First-principles data

Calculations on a (010)-oriented InGaAlP3 surface in Imm2, orthorhombic (4.0 Å thin film) with PBEsol (remark: doubtful: it includes the strain energy of another functional's geometry) yield a surface energy of 0.68 J m-2.
With RPBE, we obtain for zinc blende magnesium telluride a volume per atom of 35.9 Å³ per atom. As measured, MgTe (P63mc) has a volume of 33.00 Å³/atom (diffraction).
With revPBE+D3(BJ), we obtain for rutile magnesium difluoride in P4_2/mnm, tetragonal a calculated largest spacing between adjacent energy levels near the Fermi level of 7.009 eV and a calculated highest occupied to lowest unoccupied eigenvalue gap of 7.009 eV. In the lab, it shows a band gap of 12.4 eV (reflectance).
With PBE+D3, we obtain for CsRb3H4 in Pm-3m, cubic a hole effective mass (harmonic mean over directions) of 0.798 m_0, a Voigt–Reuss–Hill shear modulus of 7.62 GPa, a VRH Young's modulus of 18.28 GPa, a maximum zone-centre phonon frequency ω_max of the modelled cell of 583.8 1/cm and a mixing energy relative to RbH and CsH in the Fm-3m structure of 9.629 meV atom⁻¹.
With PBEsol, we obtain for a Br-on-Se substitution (BrSe) in a sheet of GeSb2SeTe3 (1 of 4 replaced) a substitution energy E_sub of -0.31 eV.
With PET-OMat-S (machine-learned potential), we obtain for ZrSiO4 in C2 a Voigt–Reuss–Hill shear modulus of 28.48 GPa, a VRH Young's modulus of 73.43 GPa, a Poisson's ratio (Voigt–Reuss–Hill average) of 0.289, a longitudinal sound speed in the polycrystalline material of 5.641 km/s, a transverse elastic wave velocity in the polycrystal of 3.071 km/s and a Debye temperature derived from elastic moduli of 398.2 K. In the lab, ZrSiO4 (I41/amd) shows a shear modulus of 109.3 GPa (single crystal, 295 K, Voigt-Reuss-Hill average of measured adiabatic elastic constants). In the lab, ZrSiO4 (zircon (metamict)) shows a transverse speed of sound of 4.086 km/s (298 K, metamict, radiation-damaged; Hill average, ultrasonic pulse). In the lab, ZrSiO4 (zircon, I41/amd) shows a Young's modulus of 207 GPa (ceramic, 5-15% porosity), a Poisson's ratio of 0.25 (298 K) and a Debye temperature of 725 K (from elastic constants set iii). In the lab, ZrSiO4 (zircon, metamict) shows a longitudinal speed of sound of 8.308 km/s (single crystal, 298 K, metamict (radiation-damaged), Hill average from single-crystal elastic constants, ultrasonic pulse).
With r2SCAN+D4, we obtain for a (10-10)-oriented hexagonal cadmium monosulfide surface (10.7 Å thin film) a calculated band-gap energy of 1.88 eV. Experiment gives bulk CdS (P63mc) a band gap of 2.42 eV.
Calculations on a (11-20)-oriented Mg2HgZnTe4 surface in R3m, rhombohedral (9.1 Å thin film) with RPBE yield a calculated band-gap energy of 1.88 eV.
With revTPSS, we obtain for FeNi3O4 in Pm-3m (remark: not the ground state; doubtful: it includes the strain energy of another functional's geometry) a mixing energy relative to FeO and NiO in the Fm-3m structure of 20.62 meV atom⁻¹.
Calculations on a Sn-on-Al substitution (SnAl) (next to 6 Al and 6 Ti) in TiNbAlC in P-6m2, hexagonal (25% Sn substitution) with r²SCAN yield a density of states within about 0.4 eV of the Fermi energy of 0.342 states/eV per atom.
Calculations on a neutral Li self-interstitial (Li_i) in cubic antiperovskite lithium oxide bromide (40-atom supercell, elemental reference states) with MACE-MPA-0+D3(BJ) (machine-learned potential) yield a defect formation energy of 0.34 eV.
With PBEsol, we obtain for the (11-20) surface of ScZnInO4 in R3m (5.1 Å film) an ionization energy of 5.41 eV.